Crystal; Space group; Case; Method; Remark; Result; experimental value
ScMnNiPt; F-43m; on the lattice of ScMnRhPt; HSE06; -; lowest zone-center optical phonon frequency (negative if imaginary) 122.0 1/cm; -
ordered Ga0.25Al0.75P0.75As0.25; R3m; -; HSE06; -; theoretical E_g 2.1 eV; -
PdNiCuIn; P-1; -; r2SCAN; -; Γ-point frequency of the computational cell's topmost phonon branch 231.3 1/cm; -
MnAgF6; R-3; same cell size and shape as ReAgF6; PBEsol; -; lowest zone-center optical phonon frequency (negative if imaginary) 35.38 1/cm; -
ordered KBaAs0.75P0.25; P-43m; -; r2SCAN; -; CBM effective mass 0.27 mₑ; -
Zn2Ge2P2SbAs; P1; -; r2SCAN; doubtful; CBM effective mass 0.08 mₑ; -
SrMgCdAs2O8; R3; -; PBEsol; doubtful; hole effective mass (harmonic mean over directions) 3.625 mₑ; -
CsLi2Sb; Pmmn; -; r2SCAN; doubtful; hole effective mass (harmonic mean over directions) 0.401 mₑ; -
chalcopyrite CdSiP2; -; -; PBEsol; -; "polycrystalline shear modulus in the Voigt-Reuss-Hill approximation 40.40 GPa; E_VRH 104.3 GPa; single-crystal elastic constant C11 124.0 GPa; single-crystal elastic constant C12 61.28 GPa; single-crystal elastic constant C13 66.99 GPa; single-crystal elastic constant C33 108.7 GPa"; -
BaHfP2; C2/m; -; HSEsol+SOC; -; average volume per atom 24 A^3/atom; -
AgCu7; Fm-3m; -; PBEsol; -; theoretical E_g 0.0 eV; -
Ag2HgSiTe2Se2; Pc; -; LDA; -; average volume per atom 27 A^3/atom; -
Zr5SiN8; R-3m; -; r2SCAN; -; average volume per atom 13 A^3/atom; -
monoclinic wolframite ScNbO4; -; -; r2SCAN; -; "polycrystalline shear modulus in the Voigt-Reuss-Hill approximation 69.16 GPa; E_VRH 183.9 GPa; Γ-point frequency of the computational cell's topmost phonon branch 820.6 1/cm; Poisson's ratio (Hill) 0.329; isotropic aggregate V_P 7.537 km s⁻¹; polycrystalline transverse sound velocity 3.804 km s⁻¹"; -
PtAs2; Pa-3; -; PET-OMAD-S (machine-learned potential); -; incompressibility 143 GPa; bulk modulus 224 GPa (cubic pyrite, powder, synchrotron X-ray diffraction in diamond anvil cell)
YAlN2; P3m1; -; vdW-DF2; -; theoretical min. direct gap 2.273 eV; -
YNbS4; P2/c; -; PET-MAD-S 1.6 (machine-learned potential); -; "polycrystalline shear modulus in the Voigt-Reuss-Hill approximation 30.41 GPa; E_VRH 80.82 GPa; Poisson's ratio (Hill) 0.329; isotropic aggregate V_P 5.508 km s⁻¹; polycrystalline transverse sound velocity 2.782 km s⁻¹; elastic-constant Debye temperature T_D 332.2 K"; -
BaSrTa2O6; P4/mmm; -; MACE-MPA-0 (machine-learned potential); -; formation enthalpy -3.0 eV atom⁻¹; -
BaMgPH; P63mc; -1% biaxial strain parallel to (0001); r2SCAN; without LO-TO splitting; maximum zone-center phonon frequency (no LO-TO splitting) 1193 1/cm; -
PtLi2In; P4/mmm; -; LDA; doubtful: it includes the strain energy of another functional's geometry; formation enthalpy -0.5 eV atom⁻¹; -
IrIn2; C2/m; +4.5% biaxial strain parallel to (001); PBEsol; -; average volume per atom 20 A^3/atom; -
CsCuAlF6; C2; -; r²SCAN+rVV10; -; largest on-site spin moment 0.795 Bohr magnetons; -
Y3Sc2In2N7; R-3m; -; LDA (VWN); -; theoretical min. direct gap 1.099 eV; -
Cs2O8IBr; I-4m2; -; HSE06; -; theoretical E_g 4.6 eV; -